Computed values

When rhombohedral Cd₃ZnS₄ in R3̄m (at 12 GPa) is calculated with SCAN, the volume per atom is 17.2 A^3/atom.

We ran r2SCAN on In4Al3NSb6 in R3m and found that its volume per atom is 29.8 A^3/atom.

We ran r2SCAN on rhombohedral Ti₆PdSn in R3̄ and found that its volume per atom is 16.9 A^3/atom.

We ran r2SCAN-L on L10 TiIr and found that its volume per atom is 15.0 A^3/atom. When it is measured, the volume is 14.74 Å³/atom (diffraction).

We ran HSEsol on orthorhombic CsTlCu₂Br₄ in I222 and found that its volume per atom is 33.8 A^3/atom.

We ran PBEsol on rhombohedral MgZn₃S₂Te₂ in R3m and found that its volume per atom is 24.4 A^3/atom.

When SmAu2Ge2 in I4/mmm is calculated with r2SCAN, the volume per atom is 20.7 A^3/atom.

We ran r2SCAN on orthorhombic Ca₂MgCo₂ in Immm (remark: doubtful: it relaxed to a cell whose proportions differ from the given one's by over 8%) and found that its volume per atom is 21.8 A^3/atom.